crystal, space group, case, method, remark, calculated Eg (direct) [eV], expt.
Sn₃Se₂S₄, P1̄, -, PBE+D3(BJ), -, 1.127, -
gamma-AlH₃, -, "(010) surface plane, 3.7 Å thick film", HSE06@PBE, -, 4.456, "bulk AlH3 (R-3c): optical gap = 3.72 eV (powder, UV-vis diffuse reflectance absorption edge)"
rutile TiO₂, -, "(001) surface plane, 5.9 Å thick film", HSE, -, 4.301, "bulk TiO2 (rutile, P42/mnm): smallest direct gap = 3.2 eV"
zinc-blende ZnSe, F4̄3m, -, GGA-PBE, -, 1.310, band gap = 2.7 eV (p-type)
ordered Sn₀.₅Ge₀.₅O₂, Cmmm, "(100) surface plane, 6.5 Å thick film", LDA, -, 0.855, -
ordered W₀.₅Mo₀.₅O₃, Pm, -, HSE06@PBE, -, 3.905, -
BiTeI, P3m1, "two-dimensional structure, 3L", HSEsol, -, 1.372, bulk BiTeI (P-3m1): band gap = 0.38 eV
orthorhombic CdP₂, -, "(010) surface plane, 5.5 Å thick film", GGA-PBE, -, 0.893, "bulk CdP2 (P43212): band gap = 2.02 eV (single crystal, 293 K)"
zinc-blende HgSe, -, "(110) surface plane, 13.0 Å thick film", HSE, -, 0.964, bulk HgSe (F-43m): band gap = 0.0 eV (zero-gap material)
In₂NP, P3m1, "(112̄0) surface plane, 5.8 Å thick film", HSE03, -, 1.263, -
CuPt-ordered In₀.₅Ga₀.₅P, R3m, "(112̄0) surface plane, 4.1 Å thick film", PBE0@PBE, -, 3.445, "bulk In0.5Ga0.5P (CuPt-ordered, R3m): band gap = 1.85 eV (298 K, ordered alloy, smallest gap observed)"
CdI2-type MgBr₂, P3̄m1, "two-dimensional structure, 3L", GGA-PBE, -, 4.633, bulk MgBr2 (P-3m1): band gap = 8.2 eV
ordered InTe₀.₅Se₀.₂₅S₀.₂₅, Pm, "two-dimensional structure, 1 layer thick", HSE06@PBE, -, 2.149, -
HfSiC2, P3m1, "(11-20) surface, 6.7 Å film", WC, -, 1.211, -
ordered Zr₀.₅Ti₀.₅O₂, P2/c, "(001) surface plane, 10.2 Å thick film", HSE, -, 3.823, "bulk Zr0.5Ti0.5O2 (alloy, Pbcn): band gap = 3.65 eV (diffuse reflectance at room temperature)"
NaZnSb, P4/nmm, "(100) surface plane, 8.8 Å thick film", r²SCAN, -, 0.483, -
beta-HgS, F4̄3m, "(110) surface plane, 4.2 Å thick film", HSE, -, 2.106, "HgS (F-43m): optical gap = 0.54 eV (film, absorption edge from transmission and reflection)"
ordered W₀.₅Mo₀.₅Te₂, Cm, -, rev-vdW-DF2, -, 0.991, -
PbHfS3, Pnma, "(010) surface, 7.6 Å film", HSE, -, 2.763, -
α-GeSe, Pnma, "sheet, 1 layer", PBE0@PBE, -, 2.230, "GeSe (Pnma): smallest direct gap = 1.52 eV (nanostructure, 4 layers, diffuse reflectance)"
ZrTi3O8, Cmmm, "(100) surface, 9.9 Å film", r2SCAN+rVV10, -, 1.917, -
ferroelectric orthorhombic HfO₂, -, "(100) surface plane, 7.9 Å thick film", LDA, "doubtful: the cells may differ in a second way, such as a distortion that only some of them made, so their differences needn't come from the stated change", 3.843, bulk HfO2 (phase not stated): smallest direct gap = 5.9 eV
BP, -, "(110)-oriented slab, around 8 Å in thickness", revPBE, -, 1.195, -
wurtzite CdSe, -, "(112̄0) surface plane, 8.6 Å thick film", GGA-PBE, -, 1.576, "bulk CdSe (hexagonal, P63mc): band gap = 1.74 eV"